CuBi2 (I4/mcm, #140), (1 0 1) surface plane, 8.8 Å film / DFT (LDA) (remark: doubtful) / electronic DOS in a window of about ±0.2 eV centered on the Fermi energy: 0.514 states/eV per atom
WMoSe3Te (P3m1, #156), In_Mo defect (next to 6 Se), 16.7% In / r²SCAN+D3(BJ) / lattice parameter a: 3.403 Å / c lattice constant: 26.48 Å / doped-site bond distance d_avg, averaged over the 6 nearest neighbours: 2.744 Å / change in cell volume per atom: 2.121 %
γ-Ge3N4 (Fd-3m, #227), Al_Ge defect (4-fold site), 1 in 12 / DFT-PBEsol / total magnetic moment per cell: 0.952 μB / max. atomic spin moment m_s: 0.037 μB
Mg2TiGeO6 (R3, #146), F_O defect (site 2 of 2), 1 in 24 / r²SCAN+D3(BJ)-ATM / total magnetic moment per cell: 1 μB / max. atomic spin moment m_s: 0.414 μB
CdMgSSe (P3m1, #156), In_Cd defect, 1 in 9 / DFT-PBE / lattice parameter a: 4.247 Å / c lattice constant: 6.841 Å / doped-site bond distance d_avg, averaged over the 4 nearest neighbours: 2.678 Å / change in cell volume per atom: 1.068 %
Hf3ZrO8 (I-42m, #121), vanadium substitutional on Hf (site 2 of 2), 1 in 6 / AM05 / total magnetic moment per cell: 1 μB / max. atomic spin moment m_s: 0.729 μB
Ga2AlSb3 (Imm2, #44) / PET-OMAD-S (machine-learned potential) / formation energy from the elements: -0.12 eV/atom
CaCuH3 (Pm-3m, #221), Co_Cu defect, 1 in 8 / DFT-PBEsol / electronic DOS in a window of about ±0.4 eV centered on the Fermi energy: 0.125 states/eV per atom
Ru2Rh (C2/c), (001) surface, 8.5 Å film / DFT (LDA) / average nearest-neighbor distance: 2.553 Å / distance between the top and bottom atomic planes of the slab: 6.296 Å / minimum distance between any two atoms: 2.542 Å
W2S3Se (P-6m2, #187), Sb_S defect (site 3 of 3), 1 in 18 / PBE+D3(BJ) (remark: doubtful: the moment doesn't fit the electron count, so bands are partly filled on this k-mesh) / theoretical largest spacing between adjacent energy levels near the Fermi level: 0.637 eV / theoretical occupied-unoccupied gap: 0.000 eV
CaGa2Sb2 (R-3m), neutral Ga vacancy, 35-atom cell / DFT-PBE / electronic DOS in a window of about ±0.4 eV centered on the Fermi energy: 0.232 states/eV per atom
SnO (Pmn2_1, #31), isolated sheet, 1 layer / PBE0@PBE / theoretical bandgap energy: 4.07 eV; vs lab value: SnO (P4/nmm): optical gap = 4.2 eV (nanostructure, 1 layer, electron energy-loss onset)
MoFeGa (I4mm), (100) surface, 5.7 Å film / DFT-PBEsol (remark: doubtful) / electronic DOS in a window of about ±0.2 eV centered on the Fermi energy: 1.205 states/eV per atom
tetragonal Pt2Si / DFT-PBEsol (remark: doubtful: it includes the strain energy of another functional's geometry) / formation energy from the elements: -0.68 eV/atom; vs lab value: formation enthalpy = -213 kJ/mol (298 K)
Ga2SeS (P6_3mc, #186), isolated sheet, 2 layers / PBE+D3(BJ) / cleavage energy: 0.30 J m⁻²
spinel MnRh2O4, V_Rh⁰ defect, 28-atom cell / r²SCANh (remark: doubtful) / total magnetic moment per cell: 0.000 μB / max. atomic spin moment m_s: 4.416 μB
Cd3ZnSe2Te2 (P3m1, #156), (11-20) surface plane, 11.1 Å film / DFT-PBE / average nearest-neighbor distance: 2.639 Å / distance between the top and bottom atomic planes of the slab: 9.825 Å / minimum distance between any two atoms: 2.398 Å
HgTe (F-43m), (110) surface, 11.5 Å film / DFT-PBEsol / surface energy per unit area: 0.19 J m⁻²
In4AlP5 (Cm, #8), Cd_In defect (site 2 of 4), 1 in 12 / DFT-PBEsol / lattice parameter a: 7.085 Å / b: 4.094 Å / c lattice constant: 16.91 Å / doped-site bond distance d_avg, averaged over the 4 nearest neighbours: 2.518 Å / change in cell volume per atom: -0.287 %
zinc-blende AlAs, (1 1 0) surface plane, 10.1 Å film / HSEsol / electron affinity (EA): 4.45 eV; vs lab value: AlAs (F-43m): electron affinity = 3.5 eV (300 K)
MgAu2TiGe2 (R3m, #160), (11-20) surface plane, 4.3 Å film / RPBE (remark: doubtful: it includes the strain energy of another functional's geometry) / surface energy per unit area: 0.79 J m⁻²
C (Fd-3m, #227) / DFT (LDA) / average volume per atom: 5.5 A^3/atom; vs lab value: volume = 5.67 Å³/atom (303 K, diffraction)
2H-SiGe / DFT-PBE / theoretical min. direct gap: 0.371 eV
Cd3ZnO4 (C2/m, #12), (0 1 0) surface plane, 8.2 Å film / MACE-MPA-0 (machine-learned potential) / surface energy per unit area: 1.05 J m⁻²